Simulation summary

1. Y2TaPO8 (space group Cm, No. 8): PBEsol (remark: doubtful: it includes the strain energy of another functional's geometry) ΔE_f -3.0 eV atom⁻¹
2. Ge2SbGaTe5 (space group P3m1, No. 156): SevenNet-l3i5 (machine-learned potential) (remark: doubtful: it includes the strain energy of another functional's geometry) ΔE_f -0.1 eV atom⁻¹
3. BiCl3, nanosheet: WC (remark: doubtful: it includes the strain energy of another functional's geometry) ΔE_f -1.0 eV atom⁻¹
4. Na2AuInP2 (space group P-4m2, No. 115): PW91 ΔE_f -0.2 eV atom⁻¹
5. HfTa2Nb2C5 (space group P-1, No. 2), P-1-ordered: PBEsol ΔE_f -0.7 eV atom⁻¹
6. CdPbSeTe (space group Pmm2, No. 25): PET-OMat-S+D3(BJ) (machine-learned potential) ΔE_f -0.3 eV atom⁻¹
7. RbTeSeO6 (space group Imma, No. 74): rev-vdW-DF2 (remark: doubtful: it includes the strain energy of another functional's geometry) ΔE_f -1.1 eV atom⁻¹
8. 51R-SiC (space group R3m): PBE+D3 (remark: doubtful: it includes the strain energy of another functional's geometry) ΔE_f -0.3 eV atom⁻¹; vs lab value: SiC (F-43m): formation enthalpy -73.1 kJ/mol (give or take 0.033, at 298 K)
9. Li3AgAuCl5 (space group Imm2, No. 44): PBE+D3(BJ) ΔE_f -1.2 eV atom⁻¹
10. MgCuGaAl3O8 (space group R3m, No. 160): MACE-MPA-0 (machine-learned potential) ΔE_f -2.6 eV atom⁻¹
11. La3Pt3As4 (space group I-43d, No. 220): PBEsol+SOC (remark: doubtful: it includes the strain energy of another functional's geometry) ΔE_f -1.0 eV atom⁻¹
12. CoNiO3 (space group R-3, No. 148): PBE+U ΔE_f -1.2 eV atom⁻¹